Calculated properties

formula & symmetry & functional & bulk modulus [GPa] & experimental value \\
\hline
Sc$_3$W$_2$Si$_4$ & P4$_1$2$_1$2, No. 92 & DFT-r2SCAN & 159 & - \\
MgAs$_4$ & P4$_1$2$_1$2, No. 92 & r2SCAN+rVV10 & 51 & - \\
indium(I) iodide & Cmcm, No. 63 & r2SCAN+rVV10 & 19 & - \\
Rb$_2$Ba$_3$Ag$_{18}$ & R$\bar{3}$m, No. 166 & r2SCAN+rVV10 & 36 & - \\
Ba2GaNbO6 & Fm-3m & DFT-r2SCAN & 169 & - \\
Ba3In4O9 & R32 & DFT-r2SCAN & 121 & - \\
NdAgCl$_4$ & P$\bar{1}$, No. 2 & r2SCAN+rVV10 & 28 & - \\
Cd$_6$GeTe$_8$ & Imm2, No. 44 & r2SCAN+rVV10 & 32 & - \\
In$_6$WO$_{12}$ & R$\bar{3}$, No. 148 & DFT-r2SCAN & 174 & - \\
Na$_2$MgSnSe$_4$ & I$\bar{4}$2m, No. 121 & r2SCAN+rVV10 & 30 & - \\
Ba2Ta5O9 & P4/mmm & DFT-r2SCAN & 207 & - \\
Hg$_2$Pd$_2$O$_7$ & Fd$\bar{3}$m, No. 227 & DFT-r2SCAN & 171 & - \\
Ta6WFe6 & R-3m & DFT-r2SCAN & 210 & - \\
LiTi$_3$O$_4$ & Amm2, No. 38 & DFT-r2SCAN & 192 & - \\
Ba$_3$Hf$_5$O$_{13}$ & Pmma, No. 51 & DFT-r2SCAN & 175 & - \\
ordered TiFe$_2$Ge$_{0.5}$Si$_{0.5}$ & P4/mmm, No. 123 & DFT-r2SCAN & 238 & - \\
HfTi$_2$SbN$_2$ & P6$_3$/mmc, No. 194 & DFT-PBEsol & 189 & - \\
YbAgSn & P-6m2 & DFT-r2SCAN & 62 & - \\
Ba5IrPtIn & Ima2 & DFT-r2SCAN & 28 & - \\
LiSrAlN$_2$ & P2$_1$/c, No. 14 & DFT-r2SCAN & 89 & - \\
LiSrYbAlSbSe$_2$ & P6$_3$/mmc, No. 194 & DFT-r2SCAN & 47 & - \\
Y$_3$ThCu$_8$ & Pmm2, No. 25 & DFT-r2SCAN & 84 & - \\
LiAl$_2$TaW$_2$N$_6$ & C222$_1$, No. 20 & DFT-r2SCAN & 301 & - \\
Ta$_3$Ru$_8$Al$_5$ & Pm$\bar{3}$m, No. 221 & DFT-r2SCAN & 249 & - \\
PdAlF$_7$ & P2$_1$/c, No. 14 & r2SCAN+rVV10 & 39 & - \\
Fe$_2$Ni$_3$Al & P4/mmm, No. 123 & DFT-r2SCAN & 185 & - \\
eulytine-type bismuth germanate & - & DFT-PBEsol & 56 & - \\
Ir$_2$Al$_9$ & P2$_1$/c, No. 14 & DFT-r2SCAN & 124 & - \\
KCuSe & P6$_3$/mmc, No. 194 & DFT-r2SCAN & 40 & - \\
EuAl$_{35}$ON$_{35}$ & P3m1, No. 156 & DFT-r2SCAN & 203 & - \\
GaGeSe$_4$ & I$\bar{4}$2m, No. 121 & r2SCAN+rVV10 & 27 & - \\
Fe$_3$Al$_2$Si$_3$ & P$\bar{1}$, No. 2 & r2SCAN+rVV10 & 190 & bulk modulus = 152 GPa (polycrystal, 98% dense, ultrasonic sound velocities) \\